Simulation summary

At the r²SCAN level, Ni₂CuInSb in P3m1 shows an electronic density of states near the Fermi level (within about 0.2 eV) of 0.337 states/eV per atom.

At the optB88-vdW level, Ba₂TiNbO₆ in P4/mmm (-2% (001) biaxial strain) shows a theoretical VBM–CBM gap of 0.00 eV.

At the SCAN level, SrPbHf₂O₆ in P4/mmm (remark: doubtful) shows a CBM effective mass of 0.83 m0.

According to PET-OMat-S (machine-learned potential), In₂Ga₃AlN₆ in Pm (-1.5% (001) biaxial strain) has a volume per atom of 12.7 Å3/atom.

At the GGA-PBEsol level, zinc-blende InSb in F-43m shows a volume per atom of 34.7 Å3/atom. As measured, it has a volume of 33.98 Å³/atom (diffraction).

According to r²SCAN, LuScO₃ in P3m1 has a CBM effective mass of 1.01 m0.

At the LDA level, 2H-WSe₂ (+2.4% (0001) biaxial strain) shows a theoretical lowest direct band-gap energy E_dir of 1.322 eV. As measured, unstrained WSe2 (2H, P63/mmc) has a smallest direct gap of 1.73 eV.

At the PBE+D3(BJ) level, trigonal SbI₃ shows a cell parameter a of 7.387 Å, a length of lattice vector c of 20.47 Å, a volumetric mass density of 5.175 g/cc, an average nearest-neighbor distance ⟨dNN⟩ of 3.017 Å, a smallest first-neighbour distance of iodine of 3.017 Å and a longest I–X distance (X = first-shell neighbor) of 3.049 Å. When SbI3 (R-3) is measured, a = 7.505, c = 20.966 Å (rhombohedral, 300 K, hexagonal setting, synchrotron powder XRD) and the density is 4.85 g/cm³.

At the GGA-PBEsol level, SiGe in I4̄m2 (ε_[110] = +3%, uniaxial) shows a strain energy Es of 6.264 meV atom⁻¹ and a uniaxial stress σ (positive in tension) of 3.301 GPa.

According to GGA-PBEsol, GeTiCSn in P3m1 has an E_f of 0.48 eV per atom.

At the LDA level, Mg₂CdZn₂O₅ in R3m (ε_[112̄0] = +2%, uniaxial) shows a CBM effective mass of 0.21 m0.

According to r2SCAN+D3(BJ), TiSnSe₄ in P2/m ((100)-plane biaxial strain: -3%, cell clamped out of plane) has a theoretical VBM–CBM gap of 0.00 eV.

According to GGA-PBE, Fe₃RhN in Pm3̄m (-1.6% (111) biaxial strain) (remark: doubtful) has a strain energy Es of 5.271 meV atom⁻¹ and a direction-averaged in-plane stress σip (positive for tension) of -4.778 GPa.

At the GGA-PBE level, MnPd₆Ni₅ in P4/mmm shows a total magnetic moment per atom of 0.80 μ_B/atom.

According to r2SCAN+D3(BJ), MgHgTe10 in C2/m has an electronic density of states near the Fermi level (within about 0.4 eV) of 0.288 states/eV per atom.

At the GW (G₀W₀@PBE) level, InScN₂ in P4̄m2 (-1% (001) biaxial strain) shows a theoretical lowest direct band-gap energy E_dir of 2.724 eV.

According to GGA-PBEsol, ZrTiN2 in R-3m (remark: doubtful: it includes the strain energy of another functional's geometry) has an E_f of -1.91 eV per atom.

At the GGA-PBEsol level, Mg₃Cd₂Zn₃S₈ in Cmm2 shows a harmonic average of the effective mass of holes over crystal directions of 0.493 m0.

According to GGA-PBEsol, Nb₂AsP in Cm (ε_[100] = -1.5%, uniaxial) has a theoretical VBM–CBM gap of 0.00 eV.

According to GGA-PBE, TaNb in P4/nmm (P4/nmm chemical order, 75% hetero-pairs) has an E_f of 0.00 eV per atom.

According to MACE-MPA-0 (machine-learned potential), Ge5Si3C2 in R3m (-1.5% biaxial strain in the (0001) plane) has a strain energy Es of 3.954 meV atom⁻¹ and a direction-averaged in-plane stress σip (positive for tension) of -2.350 GPa.

According to vdW-DF2, hollandite KIr₄O₈ in I4/m (under uniaxial strain of +2% in the [001] direction, other dimensions fixed) has a theoretical VBM–CBM gap of 0.00 eV.

According to SevenNet-l3i5 (machine-learned potential), TaNb₂P₃ in I4/mmm (remark: doubtful: it relaxed to a cell whose proportions differ from the given one's by over 8%) has a polycrystalline shear modulus in the Voigt-Reuss-Hill approximation of 44.63 GPa, a Young's modulus E in the Hill approximation of 121.0 GPa, an elastic stiffness coefficient c11 of 225.9 GPa, an elastic stiffness coefficient c12 of 167.0 GPa, an elastic stiffness coefficient c13 of 113.5 GPa and an elastic stiffness coefficient c33 of 128.0 GPa.

According to HSE06@PBE, InGaSTe in Pm has a theoretical VBM–CBM gap of 1.54 eV.

According to GGA-PBE, Sr2TiNbO6 in P4/mmm has a volume per atom of 12.8 Å3/atom.

At the GGA-PBE level, Hf₃TiN₄ in C2/m (-1.5% (010) biaxial strain) shows a cell parameter a of 10.34 Å, a lattice parameter b of 3.209 Å, a length of lattice vector c of 5.423 Å, a volumetric mass density of 11.98 g/cc, an average nearest-neighbor distance ⟨dNN⟩ of 2.191 Å and a smallest first-neighbour distance of hafnium of 2.186 Å.

At the GGA-PBEsol level, Co4Ag in C2 (+6.75% shear strain between [100] and [010]) shows an average nearest-neighbor distance ⟨dNN⟩ of 2.391 Å, a smallest first-neighbour distance of cobalt of 2.342 Å and a longest Co–X distance (X = first-shell neighbor) of 3.094 Å.

According to GGA-PBE, Ag3Al in I4/mmm has a volume per atom of 17.1 Å3/atom.

According to GW (G₀W₀@PBE), H₂CdO₂ in P3̄m1 (ε_[0001] = -1%, uniaxial) has a theoretical lowest direct band-gap energy E_dir of 3.768 eV.

At the LDA level, cassiterite (SnO₂) (+0.75% (110) biaxial strain) shows a lowest ω_opt(Γ) (< 0 if imaginary) of 51.07 cm^-1.

According to GGA-PBE, fluorite-type CoSi2 in Fm-3m (+1% biaxial strain in the (001) plane) has an electronic density of states near the Fermi level (within about 0.2 eV) of 0.344 states/eV per atom and a Fermi velocity averaged over the Fermi surface of 7.430 10⁵ m/s.

According to rev-vdW-DF2, Na₃HF₂ in C2/m (ε_[100] = -1.6%, uniaxial) has a CBM effective mass of 1.03 m0.